Calculated properties

r2SCANh predicts that RbLiLu2O4 (space group P-6m2) has an atomic volume of 15.2 Å³ per atom.
DFT (r2SCAN) predicts that Mn2CoNi2 (space group I4/mmm) has an atomic volume of 11.8 Å³ per atom.
DFT (r2SCAN) predicts that MgOsO4 (space group Cmmm) has an atomic volume of 10.8 Å³ per atom.
DFT (r2SCAN) predicts that Dy2TeS2 (space group Immm) has an atomic volume of 30.1 Å³ per atom.
r2SCAN+rVV10 predicts that MgAl2H8 (space group P1) has an atomic volume of 9.8 Å³ per atom.
r2SCAN+U+rVV10 gives ZnFeOCl3 (space group P-4m2) an atomic volume of 21.5 Å³ per atom.
DFT (r2SCAN) predicts that LiMn2N3 (space group Cmc21) has an atomic volume of 10.8 Å³ per atom.
DFT (r2SCAN) predicts that Bi2CoHfO6 (space group P21/c) has an atomic volume of 12.9 Å³ per atom.
DFT (PBE) predicts that TiCuB (space group Cmcm) has an atomic volume of 11.0 Å³ per atom.
r2SCAN+U gives Fe2Cr3O8 (space group P4332) an atomic volume of 10.8 Å³ per atom.
DFT (r2SCAN) gives La2Cd3Pb3 (space group Pmmm) an atomic volume of 28.0 Å³ per atom.
DFT (PBE) gives TlAgI2 (space group I4/mcm) an atomic volume of 35.6 Å³ per atom. Measurements on TlAgI2 (I4/mcm) find a volume of 33.30 Å³/atom (diffraction).